DFT results

[DFT-PBE] MgAgAs-type hafnium nickel tin: volume = 19.1 Å^3/atom [lab value: volume 18.76 Å³/atom (diffraction)]
[DFT-PBE] CrB-type calcium monosilicide (Cmcm, #63): volume = 23.7 Å^3/atom [lab value: volume 24.22 Å³/atom (diffraction)]
[DFT-PBE] IrF₃ (iridium trifluoride) (R3̄c, #167): volume = 12.8 Å^3/atom [lab value: volume 12.13 Å³/atom (diffraction)]
[DFT-PBEsol] B3 beryllium sulfide: volume = 14.3 Å^3/atom
[RPBE] Li₃Al₂ intermetallic (R3̄m, #166): volume = 16.7 Å^3/atom
[DFT-PBEsol] hexagonal lanthanum oxysulfide (P3̄m1, #164), under an applied pressure of 4 GPa: volume = 18.5 Å^3/atom [lab value: La2O2S (P-3m1) at ambient pressure: volume 19.70 Å³/atom (diffraction)]
[DFT-PBEsol] ruthenium tungsten nitride RuWN (P4/nmm, #129): volume = 11.3 Å^3/atom
[DFT-r2SCAN] O4 Si1 Sn1 (I4̄, #82): volume = 17.8 Å^3/atom
[DFT-PBEsol] Hf2ZrC2N (P3m1): volume = 12.1 Å^3/atom
[EAM (force field)] hexagonal close-packed zirconium: volume = 23.2 Å^3/atom [lab value: volume 23.28 Å³/atom (diffraction)]
[PBEsol+D3(BJ)] magnesium zinc oxide Mg₃ZnO₄ (Pm3̄m, #221), (001) biaxial strain, ε = -3%: volume = 8.9 Å^3/atom
[DFT-PBEsol] YTaO₄ (yttrium tantalate) (I4₁/amd, #141): volume = 14.5 Å^3/atom [lab value: YTaO4 (P2/c): volume 12.25 Å³/atom (diffraction)]
[optB88-vdW] InAl2N3 (I-4m2), -3% biaxial strain in the (001) plane: volume = 11.8 Å^3/atom
[BLYP] strontium magnesium antimonide SrMg₂Sb₂ (P3̄m1, #164): volume = 31.9 Å^3/atom [lab value: volume 29.96 Å³/atom (diffraction)]
[PET-OMAD-S (machine-learned potential)] cesium rubidium iodide CsRb₃I₄ (Pm3̄m, #221): volume = 50.5 Å^3/atom
[DFT (LDA)] indium gallium phosphide In₃GaP₄ (P4̄3m, #215): volume = 23.3 Å^3/atom
[DFT-PBEsol] C49 zirconium disilicide: volume = 16.3 Å^3/atom [lab value: volume 16.79 Å³/atom (diffraction)]
[DFT-PBEsol] WRe intermetallic (Pm3̄m, #221): volume = 15.2 Å^3/atom
[PET-MAD-S 1.6 (machine-learned potential)] LiBC (lithium borocarbide) (P6₃/mmc, #194): volume = 7.5 Å^3/atom
[PET-OMAD-S (machine-learned potential)] Al3 B1 N4 (P4̄3m, #215): volume = 9.2 Å^3/atom
[DFT-PBEsol] wurtzite ZnO (P63mc), +2% biaxial strain in the (0001) plane: volume = 12.0 Å^3/atom [lab value: unstrained ZnO (P63mc): volume 11.90 Å³/atom (298 K, diffraction)]
[DFT-r2SCAN] rorisite (CaFCl), (001) biaxial strain, ε = +1.5%: volume = 17.3 Å^3/atom [lab value: unstrained CaFCl (P4/nmm): volume 17.23 Å³/atom (diffraction)]
[DFT-r2SCAN] cubic Laves phase CaPt₂: volume = 18.7 Å^3/atom
[PET-OMAD-S (machine-learned potential)] normal spinel magnesium orthostannate (Fd3̄m, #227): volume = 11.3 Å^3/atom
[DFT-r2SCAN] rock-salt ScSe (Fm-3m), +0.75% uniaxial strain along [110]: volume = 20.4 Å^3/atom [lab value: unstrained ScSe (Fm-3m): volume 20.09 Å³/atom (diffraction)]
[DFT (LDA)] cubic Laves phase LuAl2 (Fd-3m): volume = 18.2 Å^3/atom
[DFT-r2SCAN] L12 YPt₃: volume = 17.2 Å^3/atom [lab value: volume 16.93 Å³/atom (diffraction)]
[DFT (LDA)] half-Heusler yttrium palladium bismuthide: volume = 23.6 Å^3/atom
[PET-OMat-S (machine-learned potential)] B1 magnesium sulfide: volume = 17.8 Å^3/atom [lab value: volume 17.61 Å³/atom (diffraction)]
[DFT-PBEsol] delafossite CuInO2 (R-3m): volume = 13.7 Å^3/atom [lab value: volume 13.60 Å³/atom (diffraction)]
[WC] TaRuRhTi intermetallic (P4mm, #99): volume = 15.0 Å^3/atom
[DFT-PBEsol] L10 PdAu: volume = 15.7 Å^3/atom